Relaxed structures from a DFT study of Mn on As's site in As2Se3 (C2/m)

They can include metastable forms and reference structures, such as a clean host or a free molecule. Learned potentials proposed many of the starting structures, and made any amorphous part.

A periodic cell (As19MnSe30, charge -2, atomic moments summing to 3.8 μB), relaxed in r2SCAN+rVV10 with forces of up to 0.15 eV/Å left:
50
Lattice="-0.8078 0 9.4708 6.8407 -9.333 0.0162 6.8407 9.333 0.0162" pbc="T T T"
Se 5.033 -1.79 0.151
Se 5.015 -5.57 0.272
Se 11.855 -0.008 0.296
Se 5.114 1.907 0.269
Se 5.026 5.707 0.335
As 9.561 -3.713 1.212
As 2.734 -1.85 1.178
As 2.853 1.883 1.36
As 9.579 0.109 1.498
As 9.61 3.61 1.487
Se 7.222 -7.484 2.717
Se 7.027 -0.005 2.731
Se 7.069 -3.759 2.788
Se 7.04 3.76 2.77
Se 7.181 7.48 2.835
Se 10.409 1.869 3.035
Se 3.62 0.019 3.19
Se 3.527 3.756 3.211
Se 3.549 -3.766 3.3
Se 10.28 -1.822 3.291
As 8.149 -5.642 4.129
As 8.042 -1.89 4.129
As 1.389 0.026 4.099
As 8.152 5.622 4.216
As 7.482 1.867 4.264
As 5.095 1.889 5.192
As 4.76 -1.949 5.261
As 4.713 -5.633 5.383
As 11.528 0.006 5.415
As 4.781 5.606 5.357
Se 9.398 -3.738 6.249
Se 2.562 -1.843 6.196
Se 9.333 3.716 6.347
Se 9.318 0.022 6.374
Se 2.474 1.78 6.578
Se 5.757 -3.774 6.667
Se 5.815 3.737 6.708
Se 5.752 7.495 6.699
Se 5.707 -7.489 6.763
Se 5.607 0.02 6.75
Mn 3.374 0.024 8.059
As 3.333 3.573 8.081
As 3.271 -3.792 8.175
As 10.147 1.824 8.198
As 10.14 -1.868 8.25
Se 7.838 -1.936 9.148
Se 7.84 5.709 9.141
Se 7.901 -5.618 9.242
Se 1.148 0.006 9.21
Se 7.854 1.881 9.27

A periodic cell (As19MnSe30, charge -4), relaxed in r2SCAN+rVV10:
50
Lattice="-0.8078 0 9.4708 6.8407 -9.333 0.0162 6.8407 9.333 0.0162" pbc="T T T"
Se 11.806 -0.057 0.244
Se 5.024 -5.6 0.284
Se 4.942 5.688 0.338
As 2.798 -1.876 1.136
As 9.499 -3.837 1.224
As 2.895 1.694 1.206
As 9.638 3.689 1.506
As 9.55 0.151 1.583
Se 7.254 -7.557 2.677
Se 7.109 3.79 2.802
Se 7.136 7.494 2.772
Se 7.046 -3.845 2.852
Se 7.092 0.063 2.885
Se 10.609 1.831 3.015
Se 3.591 3.705 3.106
Se 3.632 -0.05 3.195
Se 3.558 -3.745 3.252
Se 10.218 -1.887 3.287
As 1.388 -0.023 4.038
As 8.237 -5.741 4.071
As 8.152 5.664 4.127
As 8.011 -1.971 4.192
As 7.846 1.931 4.358
As 5.496 2.039 5.267
As 4.66 5.668 5.294
As 4.685 -5.563 5.386
As 11.425 0.028 5.364
As 4.53 -1.394 5.948
Se 9.269 -3.845 6.244
Se 9.204 0.021 6.317
Se 9.259 3.712 6.288
Se 2.629 1.672 6.43
Se 2.209 -1.895 6.469
Se 5.67 -7.526 6.686
Se 5.875 3.983 6.681
Se 5.622 7.502 6.652
Se 5.647 -3.844 6.792
Se 5.942 0.445 7.03
Mn 3.612 -0.185 7.711
As 3.282 3.451 7.938
As 3.267 -3.815 8.119
As 10.107 1.829 8.245
As 10.023 -1.913 8.264
Se 1.387 -0.075 8.975
Se 7.891 -5.737 9.168
Se 7.758 -1.976 9.192
Se 7.835 1.907 9.324
Se 7.811 5.599 9.267
Se 4.23 -1.846 9.463
Se 4.266 1.597 9.466

A periodic cell (As19MnSe30, charge -3, atomic moments summing to 1.5 μB), relaxed in r2SCAN+rVV10 with forces of up to 0.20 eV/Å left:
50
Lattice="-0.8078 0 9.4708 6.8407 -9.333 0.0162 6.8407 9.333 0.0162" pbc="T T T"
Se 5.064 -1.745 0.123
Se 5.033 1.747 0.088
Se 5.02 -5.566 0.311
Se 11.842 -0.016 0.3
Se 5.017 5.674 0.352
As 2.796 -1.835 1.203
As 9.568 -3.745 1.257
As 2.819 1.85 1.3
As 9.566 0.123 1.531
As 9.649 3.641 1.499
Se 7.215 -7.515 2.738
Se 7.017 0.072 2.739
Se 7.05 -3.865 2.762
Se 7.008 3.851 2.79
Se 7.186 7.527 2.763
Se 10.442 1.878 3.047
Se 3.63 0.007 3.195
Se 3.569 3.75 3.212
Se 3.53 -3.735 3.316
Se 10.182 -1.831 3.317
As 8.174 -5.672 4.11
As 7.889 -1.935 4.056
As 1.4 0.021 4.072
As 8.085 5.662 4.126
As 7.495 1.916 4.262
As 5.156 1.914 5.216
As 4.964 -1.971 5.344
As 4.698 -5.651 5.397
As 11.471 -0.007 5.426
As 4.748 5.629 5.36
Se 9.364 -3.742 6.267
Se 2.76 -1.729 6.339
Se 9.261 0.02 6.412
Se 9.321 3.743 6.368
Se 2.445 1.747 6.578
Se 5.682 -7.507 6.735
Se 5.817 -3.85 6.701
Se 5.793 3.753 6.718
Se 5.72 7.526 6.685
Se 5.609 0.025 6.812
Mn 3.41 -0.001 7.96
As 3.284 3.583 7.999
As 3.32 -3.758 8.187
As 10.097 1.811 8.203
As 10.118 -1.879 8.288
Se 1.255 -0.002 9.15
Se 7.881 5.735 9.138
Se 7.877 -5.633 9.243
Se 7.829 -1.953 9.194
Se 7.833 1.905 9.289

A periodic cell (As19MnSe30, charge -3, atomic moments summing to 4.6 μB), relaxed in r2SCAN+rVV10 with forces of up to 0.20 eV/Å left:
50
Lattice="-0.8078 0 9.4708 6.8407 -9.333 0.0162 6.8407 9.333 0.0162" pbc="T T T"
Se 5.06 -1.881 0.21
Se 5.05 1.884 0.185
Se 5.048 -5.585 0.281
Se 11.854 0.014 0.317
Se 5.012 5.687 0.348
As 2.736 -1.851 1.168
As 9.548 -3.706 1.289
As 2.778 1.836 1.305
As 9.584 0.104 1.455
As 9.613 3.575 1.458
Se 6.965 0.033 2.625
Se 7.045 3.795 2.735
Se 7.074 -3.744 2.809
Se 7.247 -7.467 2.91
Se 7.203 7.467 2.886
Se 10.367 1.865 3.031
Se 3.644 -0.008 3.204
Se 3.558 -3.786 3.325
Se 10.21 -1.769 3.281
Se 3.61 3.746 3.294
As 7.944 -1.867 4.044
As 1.424 -0.008 4.164
As 7.372 1.864 4.208
As 8.169 5.595 4.227
As 8.307 -5.707 4.364
As 4.986 1.875 5.093
As 4.801 -1.926 5.251
As 4.757 5.596 5.327
As 4.712 -5.6 5.366
As 11.587 -0.005 5.473
Se 9.384 -3.669 6.243
Se 2.628 -1.839 6.208
Se 9.35 3.695 6.327
Se 9.368 0.02 6.382
Se 2.308 1.865 6.477
Se 5.706 0.013 6.636
Se 5.758 3.72 6.644
Se 5.798 -3.775 6.652
Se 5.779 7.484 6.743
Se 5.701 -7.475 6.806
Mn 3.418 0.01 8.009
As 3.253 3.569 7.99
As 10.159 1.844 8.136
As 3.369 -3.773 8.223
As 10.203 -1.864 8.288
Se 7.878 5.751 9.106
Se 7.869 -1.971 9.174
Se 7.84 1.919 9.235
Se 7.869 -5.61 9.273
Se 1.061 0.023 9.291

A periodic cell (As19MnSe30, charge -1, atomic moments summing to 4.6 μB), relaxed in r2SCAN+rVV10:
50
Lattice="-0.8078 0 9.4708 6.8407 -9.333 0.0162 6.8407 9.333 0.0162" pbc="T T T"
Se 5.013 -5.63 0.321
Se 5.056 -1.885 0.298
Se 5.056 1.885 0.298
Se 5.012 5.63 0.322
Se 11.807 0.001 0.352
As 9.528 -3.757 1.334
As 2.744 -1.821 1.273
As 9.485 0 1.304
As 2.744 1.822 1.273
As 9.527 3.758 1.333
Se 7.059 -3.789 2.723
Se 7.009 -0.001 2.698
Se 7.059 3.788 2.723
Se 7.114 -7.464 2.792
Se 7.114 7.462 2.792
Se 3.475 -3.769 3.232
Se 10.228 -1.855 3.199
Se 3.509 -0.001 3.206
Se 10.228 1.852 3.199
Se 3.475 3.766 3.231
As 7.984 -1.889 4.046
As 7.983 1.887 4.045
As 1.268 -0.001 4.096
As 8.106 -5.623 4.159
As 8.107 5.622 4.159
As 4.801 -5.609 5.399
As 4.812 -1.885 5.352
As 11.657 -0.001 5.445
As 4.814 1.884 5.353
As 4.802 5.609 5.398
Se 9.431 -3.709 6.31
Se 2.607 -1.866 6.286
Se 9.418 -0.001 6.306
Se 2.609 1.866 6.287
Se 9.43 3.708 6.311
Se 5.81 -3.737 6.736
Se 5.728 -0.001 6.732
Se 5.808 3.736 6.737
Se 5.785 -7.477 6.786
Se 5.787 7.475 6.785
Mn 3.394 -0.001 8.101
As 3.395 -3.726 8.217
As 10.156 -1.863 8.182
As 10.157 1.861 8.181
As 3.394 3.723 8.217
Se 7.889 -5.642 9.172
Se 7.835 -1.891 9.171
Se 7.835 1.887 9.172
Se 7.889 5.639 9.171
Se 1.032 -0.003 9.261

A periodic cell (As19MnSe30, charge +1, atomic moments summing to 3 μB), relaxed in r2SCAN+rVV10 with forces of up to 0.14 eV/Å left:
50
Lattice="-0.8078 0 9.4708 6.8407 -9.333 0.0162 6.8407 9.333 0.0162" pbc="T T T"
Se 5.052 -1.768 0.21
Se 5.056 1.768 0.207
Se 5.017 -5.592 0.339
Se 5.022 5.592 0.333
Se 11.832 0 0.356
As 9.541 -3.714 1.314
As 2.759 -1.861 1.287
As 2.762 1.863 1.285
As 9.536 3.714 1.316
As 9.532 0.002 1.355
Se 7.11 -7.471 2.683
Se 7.021 -3.762 2.707
Se 7.006 -0.004 2.732
Se 7.011 3.759 2.704
Se 7.104 7.471 2.681
Se 10.214 1.869 3.249
Se 3.435 -3.717 3.265
Se 10.22 -1.868 3.252
Se 3.426 -0.004 3.26
Se 3.444 3.71 3.27
As 8.022 -5.632 4.097
As 7.963 -1.892 4.075
As 1.166 -0.002 4.063
As 7.955 1.888 4.069
As 8.014 5.63 4.093
As 4.802 -5.619 5.422
As 4.756 -1.915 5.352
As 4.758 1.91 5.35
As 4.797 5.621 5.414
As 11.65 0.001 5.464
Se 9.413 -3.737 6.346
Se 9.413 3.737 6.347
Se 2.583 -1.775 6.43
Se 9.415 0.003 6.367
Se 2.585 1.772 6.43
Se 5.789 -3.73 6.737
Se 5.786 3.73 6.733
Se 5.782 -7.475 6.8
Se 5.582 -0.004 6.821
Se 5.784 7.476 6.795
Mn 3.413 -0.001 8.077
As 3.371 -3.769 8.178
As 10.182 -1.853 8.186
As 10.181 1.854 8.188
As 3.376 3.766 8.176
Se 1.185 0 9.148
Se 7.896 -5.629 9.202
Se 7.861 -1.89 9.206
Se 7.858 1.881 9.204
Se 7.892 5.626 9.198

A periodic cell (As19MnSe30, charge -3, atomic moments summing to 3 μB), relaxed in r2SCAN+rVV10:
50
Lattice="-0.8078 0 9.4708 6.8407 -9.333 0.0162 6.8407 9.333 0.0162" pbc="T T T"
Se 5.03 1.777 0.049
Se 5.035 -1.77 0.058
Se 11.895 -0.003 0.238
Se 5.005 -5.64 0.276
Se 5.003 5.628 0.261
As 2.765 -1.86 1.268
As 2.754 1.854 1.273
As 9.639 -3.597 1.393
As 9.64 3.602 1.406
As 9.754 0.007 1.714
Se 7.308 -7.51 2.831
Se 7.036 -3.774 2.828
Se 7.077 -0.003 2.753
Se 7.013 3.771 2.798
Se 7.307 7.501 2.821
Se 10.537 -1.851 3.115
Se 10.52 1.851 3.125
Se 3.757 -0.004 3.193
Se 3.611 -3.745 3.256
Se 3.621 3.733 3.268
As 8.25 -5.634 4.203
As 1.589 0.003 4.183
As 8.237 5.631 4.177
As 7.588 -1.887 4.294
As 7.52 1.892 4.28
As 5.166 -1.895 5.211
As 5.096 1.891 5.187
As 4.664 -5.614 5.338
As 11.342 0.002 5.35
As 4.652 5.618 5.318
Se 9.272 -3.736 6.269
Se 9.284 3.744 6.292
Se 9.146 -0.002 6.411
Se 2.43 -1.77 6.457
Se 2.407 1.757 6.458
Se 5.663 -7.524 6.611
Se 5.651 7.525 6.608
Se 5.801 -3.792 6.683
Se 5.669 0.001 6.748
Se 5.775 3.782 6.659
As 3.234 -3.64 8.049
Mn 3.28 -0.003 7.958
As 3.237 3.641 8.057
As 10.086 -1.839 8.223
As 10.093 1.855 8.235
Se 7.867 5.689 9.245
Se 7.861 -5.695 9.252
Se 7.852 -1.943 9.267
Se 1.088 -0.004 9.261
Se 7.856 1.938 9.267

A periodic cell (As19MnSe30, charge -4, atomic moments summing to 2.4 μB), relaxed in r2SCAN+rVV10:
50
Lattice="-0.8078 0 9.4708 6.8407 -9.333 0.0162 6.8407 9.333 0.0162" pbc="T T T"
Se 5.061 1.775 0.049
Se 5.053 -1.778 0.057
Se 11.849 0.003 0.218
Se 4.973 -5.653 0.259
Se 4.987 5.662 0.266
As 2.807 -1.849 1.287
As 2.81 1.849 1.287
As 9.626 -3.636 1.401
As 9.617 3.624 1.403
As 9.703 0.002 1.745
Se 7.315 -7.528 2.775
Se 7.039 -3.865 2.839
Se 7.078 -0.005 2.848
Se 7.029 3.871 2.83
Se 7.306 7.538 2.778
Se 10.549 -1.843 3.113
Se 10.545 1.849 3.103
Se 3.613 -3.75 3.228
Se 3.763 -0.007 3.184
Se 3.627 3.743 3.243
As 1.56 -0.002 4.113
As 8.223 5.641 4.147
As 8.233 -5.644 4.155
As 7.624 -1.929 4.316
As 7.604 1.924 4.306
As 5.263 -1.947 5.274
As 11.266 0.001 5.326
As 5.251 1.941 5.261
As 4.644 5.663 5.336
As 4.648 -5.652 5.35
Se 9.248 -3.762 6.27
Se 9.243 3.765 6.275
Se 9.052 -0.001 6.376
Se 2.438 -1.745 6.477
Se 2.436 1.749 6.485
Se 5.622 -7.558 6.59
Se 5.627 7.568 6.58
Se 5.81 -3.898 6.69
Se 5.803 3.883 6.67
Se 5.674 -0.015 6.779
As 3.203 -3.622 8.027
Mn 3.319 -0.004 7.961
As 3.224 3.612 8.018
As 10.048 -1.848 8.244
As 10.036 1.846 8.239
Se 7.875 -5.692 9.261
Se 7.825 -1.959 9.271
Se 1.141 0.003 9.251
Se 7.815 1.945 9.268
Se 7.859 5.698 9.25

A periodic cell (As19MnSe30, charge +1, net moment 3 μB), relaxed in HSE06:
50
Lattice="-0.8078 0 9.4708 6.8407 -9.333 0.0162 6.8407 9.333 0.0162" pbc="T T T"
Se 5.028 -1.771 0.21
Se 5.031 1.774 0.207
Se 5.001 -5.59 0.323
Se 5.008 5.591 0.316
Se 11.821 0.001 0.352
As 9.56 -3.712 1.317
As 2.769 -1.857 1.302
As 2.771 1.859 1.302
As 9.555 3.714 1.319
As 9.555 0.003 1.362
Se 7.114 -7.466 2.693
Se 7.05 -3.755 2.724
Se 7.038 -0.003 2.739
Se 7.042 3.752 2.721
Se 7.109 7.465 2.692
Se 10.237 -1.868 3.245
Se 10.231 1.868 3.242
Se 3.448 -3.736 3.282
Se 3.443 -0.005 3.26
Se 3.454 3.73 3.289
As 1.191 -0.002 4.034
As 8.043 -5.628 4.085
As 7.995 -1.887 4.064
As 7.988 1.884 4.061
As 8.037 5.625 4.08
As 4.732 -1.924 5.346
As 4.731 1.92 5.343
As 4.779 -5.619 5.418
As 4.775 5.619 5.412
As 11.63 0.001 5.462
Se 9.409 -3.735 6.363
Se 2.564 -1.799 6.394
Se 9.417 0.001 6.383
Se 2.565 1.794 6.393
Se 9.411 3.736 6.365
Se 5.763 -3.735 6.714
Se 5.76 3.734 6.709
Se 5.755 -7.475 6.784
Se 5.549 -0.004 6.792
Se 5.754 7.476 6.78
Mn 3.376 -0.001 8.048
As 3.36 -3.77 8.184
As 10.173 -1.85 8.19
As 10.172 1.849 8.192
As 3.364 3.768 8.181
Se 7.916 -5.629 9.221
Se 7.886 -1.887 9.234
Se 1.174 0 9.195
Se 7.884 1.879 9.232
Se 7.913 5.626 9.217

A periodic cell (As19MnSe30, net moment 4 μB), relaxed in HSE06:
50
Lattice="-0.8078 0 9.4708 6.8407 -9.333 0.0162 6.8407 9.333 0.0162" pbc="T T T"
Se 5.036 -1.85 0.234
Se 4.998 -5.587 0.293
Se 11.828 0.003 0.341
Se 5.077 1.908 0.304
Se 5.012 5.619 0.312
As 9.557 -3.719 1.316
As 2.789 -1.849 1.291
As 9.556 0.004 1.329
As 2.823 1.864 1.311
As 9.549 3.731 1.316
Se 7.067 -3.761 2.713
Se 7.043 -0.003 2.702
Se 7.074 3.761 2.713
Se 7.127 -7.474 2.752
Se 7.129 7.47 2.762
Se 10.238 -1.861 3.228
Se 3.495 -0.001 3.235
Se 10.24 1.86 3.212
Se 3.477 -3.763 3.261
Se 3.466 3.751 3.279
As 7.997 -1.88 4.043
As 7.998 1.882 4.035
As 8.065 -5.625 4.106
As 1.253 -0.003 4.075
As 8.083 5.619 4.117
As 4.712 -1.935 5.319
As 4.737 1.913 5.35
As 4.786 -5.625 5.406
As 4.789 5.612 5.409
As 11.648 -0.003 5.453
Se 9.431 -3.714 6.347
Se 2.535 -1.892 6.269
Se 2.564 1.848 6.345
Se 9.419 3.7 6.336
Se 9.434 0.002 6.354
Se 5.756 -3.742 6.703
Se 5.777 3.731 6.711
Se 5.767 -7.48 6.778
Se 5.548 -0.01 6.78
Se 5.771 7.476 6.774
Mn 3.394 0.008 8.064
As 3.352 -3.748 8.167
As 10.178 -1.863 8.175
As 10.176 1.857 8.182
As 3.401 3.744 8.226
Se 7.936 -5.628 9.221
Se 7.889 -1.888 9.204
Se 1.191 0 9.209
Se 7.886 1.873 9.207
Se 7.909 5.628 9.208

A periodic cell (As19MnSe30, charge -1, net moment 5 μB), relaxed in HSE06:
50
Lattice="-0.8078 0 9.4708 6.8407 -9.333 0.0162 6.8407 9.333 0.0162" pbc="T T T"
Se 4.988 -5.618 0.305
Se 5.037 -1.902 0.293
Se 11.792 0.001 0.342
Se 5.037 1.903 0.293
Se 4.988 5.618 0.306
As 9.546 -3.75 1.345
As 2.751 -1.818 1.28
As 9.509 0.001 1.296
As 2.751 1.819 1.28
As 9.546 3.751 1.344
Se 7.08 -3.767 2.735
Se 7.031 -0.001 2.72
Se 7.081 3.766 2.735
Se 7.139 -7.468 2.811
Se 7.138 7.465 2.811
Se 3.476 -3.789 3.244
Se 10.239 -1.849 3.191
Se 3.511 -0.001 3.214
Se 10.239 1.846 3.191
Se 3.475 3.786 3.242
As 8.009 -1.878 4.046
As 8.009 1.876 4.045
As 8.107 -5.605 4.144
As 1.288 -0.001 4.11
As 8.108 5.603 4.145
As 4.795 -1.895 5.336
As 4.796 1.894 5.337
As 4.785 -5.611 5.403
As 4.786 5.61 5.403
As 11.651 -0.001 5.459
Se 9.422 -3.7 6.315
Se 2.602 -1.883 6.261
Se 9.424 -0.001 6.314
Se 2.603 1.883 6.262
Se 9.421 3.699 6.316
Se 5.785 -3.739 6.714
Se 5.702 -0.001 6.689
Se 5.784 3.738 6.715
Se 5.773 -7.474 6.772
Se 5.774 7.472 6.771
Mn 3.381 -0.001 8.078
As 3.377 -3.714 8.22
As 10.145 -1.869 8.18
As 10.145 1.865 8.179
As 3.376 3.711 8.22
Se 7.906 -5.643 9.201
Se 7.863 -1.891 9.183
Se 7.863 1.887 9.184
Se 7.907 5.64 9.201
Se 1.027 -0.002 9.296

A periodic cell (As19MnSe30, charge -2, net moment 4 μB), relaxed in HSE06:
50
Lattice="-0.8078 0 9.4708 6.8407 -9.333 0.0162 6.8407 9.333 0.0162" pbc="T T T"
Se 5.078 1.884 0.215
Se 4.959 -5.597 0.311
Se 5.04 -1.905 0.255
Se 11.781 0.005 0.348
Se 5.009 5.694 0.332
As 9.57 -3.758 1.223
As 2.744 -1.85 1.193
As 2.814 1.81 1.329
As 9.559 3.57 1.422
As 9.552 0.081 1.459
Se 6.974 0 2.742
Se 7.245 -7.443 2.806
Se 7.105 -3.753 2.836
Se 6.998 3.792 2.77
Se 7.167 7.484 2.871
Se 10.238 1.866 3.07
Se 3.577 0.032 3.226
Se 3.501 -3.81 3.332
Se 10.247 -1.761 3.251
Se 3.567 3.782 3.258
As 8.035 -1.879 4.128
As 1.353 0.013 4.125
As 8.212 -5.59 4.192
As 7.512 1.884 4.178
As 8.127 5.619 4.212
As 4.751 -1.952 5.239
As 4.984 1.884 5.234
As 4.773 5.62 5.338
As 4.741 -5.607 5.409
As 11.617 0.012 5.478
Se 9.414 -3.677 6.229
Se 2.587 -1.848 6.2
Se 9.379 0.048 6.344
Se 9.372 3.691 6.337
Se 2.578 1.867 6.385
Se 5.796 -3.754 6.632
Se 5.714 -0.015 6.627
Se 5.799 3.748 6.66
Se 5.793 7.5 6.71
Se 5.734 -7.47 6.808
Mn 3.402 -0.035 8.037
As 10.102 1.828 8.136
As 3.338 3.553 8.068
As 3.347 -3.767 8.242
As 10.167 -1.876 8.268
Se 7.896 5.755 9.123
Se 7.927 -5.657 9.212
Se 7.878 -1.972 9.157
Se 7.837 1.901 9.206
Se 1.072 0.02 9.312

A periodic cell (As19MnSe30, charge -3, net moment 5 μB), relaxed in HSE06 with forces of up to 0.10 eV/Å left:
50
Lattice="-0.8078 0 9.4708 6.8407 -9.333 0.0162 6.8407 9.333 0.0162" pbc="T T T"
Se 5.051 -1.882 0.207
Se 5.04 1.892 0.164
Se 5.006 -5.583 0.279
Se 11.822 0.002 0.312
Se 5.013 5.702 0.342
As 2.765 -1.847 1.18
As 9.572 -3.71 1.274
As 2.814 1.831 1.295
As 9.629 3.562 1.444
As 9.602 0.126 1.475
Se 6.993 0.016 2.688
Se 7.12 -3.738 2.832
Se 7.039 3.802 2.761
Se 7.278 -7.467 2.926
Se 7.206 7.473 2.892
Se 10.381 1.872 3.018
Se 3.667 -0.007 3.196
Se 3.536 -3.819 3.327
Se 10.241 -1.751 3.28
Se 3.617 3.76 3.295
As 7.985 -1.866 4.073
As 1.464 -0.015 4.144
As 7.351 1.878 4.23
As 8.156 5.597 4.202
As 8.31 -5.667 4.325
As 4.974 1.874 5.087
As 4.801 -1.936 5.243
As 4.742 5.61 5.318
As 4.696 -5.604 5.405
As 11.557 -0.009 5.487
Se 9.387 -3.668 6.23
Se 2.628 -1.86 6.193
Se 9.348 0.031 6.388
Se 9.345 3.702 6.358
Se 2.274 1.882 6.47
Se 5.795 -3.776 6.637
Se 5.702 -0.004 6.592
Se 5.725 3.716 6.61
Se 5.769 7.487 6.719
Se 5.668 -7.482 6.812
Mn 3.404 0.002 7.976
As 3.223 3.546 7.973
As 10.117 1.831 8.127
As 3.359 -3.76 8.23
As 10.191 -1.881 8.306
Se 7.908 5.783 9.108
Se 7.882 -1.994 9.185
Se 7.842 1.905 9.248
Se 7.887 -5.618 9.297
Se 1.08 0.023 9.314

A periodic cell (As19MnSe30, charge +4), relaxed in HSE06:
50
Lattice="-0.8078 0 9.4708 6.8407 -9.333 0.0162 6.8407 9.333 0.0162" pbc="T T T"
Se 5.027 -1.707 0.181
Se 5.033 1.762 0.171
Se 4.986 5.649 0.242
Se 4.989 -5.587 0.309
Se 11.822 -0.016 0.254
As 9.539 -3.691 1.305
As 2.786 -1.854 1.336
As 9.505 -0.037 1.317
As 2.819 1.902 1.261
As 9.532 3.664 1.323
Se 7.165 -7.503 2.623
Se 7.029 -0.011 2.635
Se 7.018 3.751 2.587
Se 7.167 7.489 2.563
Se 7.051 -3.788 2.668
Se 3.412 3.553 3.13
Se 3.367 -3.651 3.165
Se 10.196 -1.896 3.197
Se 10.175 1.946 3.16
Se 3.422 -0.037 3.255
As 8.015 -5.652 4.04
As 7.947 -1.899 4.011
As 1.176 -0.008 4.022
As 7.907 1.894 3.97
As 7.943 5.606 3.982
As 4.861 -5.539 5.491
As 4.889 -1.869 5.517
As 11.695 0.034 5.461
As 4.887 1.834 5.508
As 4.883 5.591 5.47
Se 9.478 -3.792 6.264
Se 9.453 0.086 6.28
Se 9.468 3.918 6.399
Se 2.681 1.682 6.462
Se 2.706 -1.756 6.568
Se 5.785 -7.439 6.813
Se 5.758 7.493 6.84
Se 5.781 -3.734 6.902
Se 5.782 3.735 6.877
Se 5.622 -0.017 7.002
As 10.166 -1.866 8.137
As 3.37 3.727 8.125
As 3.312 -3.741 8.217
Mn 3.399 -0.046 8.172
As 10.173 1.813 8.179
Se 7.852 -1.907 9.231
Se 1.287 -0.013 9.158
Se 7.865 1.849 9.224
Se 7.89 5.747 9.222
Se 7.895 -5.71 9.254

A periodic cell (As19MnSe30, charge +4, net moment 2 μB), relaxed in HSE06:
50
Lattice="-0.8078 0 9.4708 6.8407 -9.333 0.0162 6.8407 9.333 0.0162" pbc="T T T"
Se 5.029 1.829 0.217
Se 5.01 5.632 0.247
Se 5.016 -5.619 0.343
Se 5.037 -1.748 0.262
Se 11.848 -0.025 0.251
As 9.552 -3.706 1.332
As 2.761 -1.857 1.312
As 9.512 -0.025 1.314
As 2.765 1.879 1.321
As 9.561 3.685 1.322
Se 7.093 -7.491 2.621
Se 7.074 -3.768 2.638
Se 7.062 -0.001 2.627
Se 7.042 3.749 2.594
Se 7.095 7.462 2.586
Se 3.386 -3.708 3.153
Se 10.195 -1.882 3.224
Se 3.392 -0.063 3.241
Se 10.181 1.95 3.194
Se 3.425 3.644 3.187
As 8.01 -5.653 4.014
As 7.947 -1.889 4.011
As 1.125 -0.021 3.982
As 7.923 1.896 3.984
As 7.969 5.613 3.98
As 4.881 -5.559 5.502
As 4.877 -1.915 5.48
As 11.716 0.039 5.474
As 4.864 1.885 5.452
As 4.865 5.601 5.453
Se 9.472 -3.789 6.284
Se 9.48 0.078 6.313
Se 2.654 1.744 6.416
Se 9.492 3.851 6.392
Se 2.671 -1.819 6.468
Se 5.787 3.73 6.83
Se 5.746 7.485 6.844
Se 5.773 -7.446 6.858
Se 5.818 -3.727 6.884
Se 5.651 -0.009 6.902
Mn 3.413 0 8.108
As 3.355 -3.764 8.227
As 10.184 -1.856 8.155
As 10.18 1.834 8.194
As 3.362 3.769 8.157
Se 1.185 -0.01 9.188
Se 7.866 1.844 9.224
Se 7.899 5.674 9.196
Se 7.91 -5.667 9.257
Se 7.856 -1.891 9.263

A periodic cell (As19MnSe30, charge +2), relaxed in HSE06:
50
Lattice="-0.8078 0 9.4708 6.8407 -9.333 0.0162 6.8407 9.333 0.0162" pbc="T T T"
Se 5.002 -1.728 0.139
Se 5.002 1.74 0.125
Se 4.983 -5.557 0.312
Se 11.805 -0.006 0.334
Se 4.984 5.562 0.293
As 9.551 -3.714 1.336
As 2.776 -1.838 1.3
As 9.524 -0.002 1.319
As 2.774 1.833 1.303
As 9.541 3.713 1.326
Se 7.149 -7.46 2.665
Se 7.046 -3.752 2.687
Se 6.985 -0.002 2.695
Se 7.038 3.745 2.675
Se 7.149 7.451 2.652
Se 10.196 -1.864 3.182
Se 3.465 -0.024 3.186
Se 10.191 1.876 3.166
Se 3.424 -3.751 3.282
Se 3.437 3.745 3.3
As 7.946 -1.874 4.024
As 1.214 -0.008 4.006
As 7.94 1.87 4.018
As 8.034 -5.606 4.076
As 8.023 5.598 4.064
As 4.816 -5.593 5.448
As 4.82 1.893 5.435
As 4.799 5.599 5.423
As 4.815 -1.89 5.451
As 11.693 0.009 5.488
Se 9.432 -3.734 6.344
Se 9.451 0.016 6.354
Se 2.636 1.733 6.448
Se 9.443 3.746 6.359
Se 2.629 -1.749 6.465
Se 5.777 -7.461 6.82
Se 5.743 -3.736 6.824
Se 5.745 3.745 6.795
Se 5.767 7.469 6.805
Se 5.541 0 6.92
Mn 3.373 -0.002 8.066
As 3.315 -3.72 8.205
As 10.165 -1.869 8.178
As 10.167 1.867 8.187
As 3.316 3.718 8.191
Se 7.891 -5.674 9.237
Se 7.865 -1.935 9.218
Se 1.212 -0.002 9.212
Se 7.863 1.917 9.212
Se 7.88 5.665 9.225

A periodic cell (As19MnSe30, charge -4), relaxed in HSE06:
50
Lattice="-0.8078 0 9.4708 6.8407 -9.333 0.0162 6.8407 9.333 0.0162" pbc="T T T"
Se 11.757 -0.038 0.225
Se 4.985 -5.593 0.264
Se 4.931 5.704 0.341
As 2.806 -1.877 1.102
As 9.509 -3.856 1.211
As 2.927 1.662 1.214
As 9.663 3.672 1.525
As 9.519 0.166 1.567
Se 7.311 -7.549 2.712
Se 7.106 3.802 2.802
Se 7.192 7.512 2.778
Se 7.086 -3.847 2.927
Se 7.124 0.08 2.876
Se 10.586 1.847 2.981
Se 3.616 3.728 3.106
Se 3.547 -3.776 3.249
Se 3.687 -0.04 3.15
Se 10.221 -1.845 3.274
As 1.465 -0.013 4.029
As 8.297 -5.723 4.105
As 8.151 5.652 4.104
As 8.068 -1.979 4.238
As 7.769 1.942 4.341
As 5.433 2.038 5.228
As 4.664 5.686 5.257
As 4.627 -5.576 5.421
As 11.424 0.03 5.415
As 4.551 -1.555 5.977
Se 9.295 -3.799 6.186
Se 9.21 0.037 6.33
Se 9.238 3.717 6.291
Se 2.248 -1.889 6.424
Se 2.59 1.658 6.434
Se 5.832 3.993 6.619
Se 5.62 7.512 6.642
Se 5.619 -7.487 6.734
Se 5.6 -3.825 6.84
Se 5.927 0.49 6.963
Mn 3.643 -0.221 7.722
As 3.276 3.379 7.936
As 3.224 -3.812 8.157
As 10.046 1.811 8.232
As 10.011 -1.913 8.295
Se 1.411 -0.075 8.996
Se 7.93 -5.737 9.179
Se 7.767 -1.999 9.198
Se 7.817 1.905 9.344
Se 7.8 5.637 9.268
Se 4.23 -1.902 9.473
Se 4.267 1.615 9.45
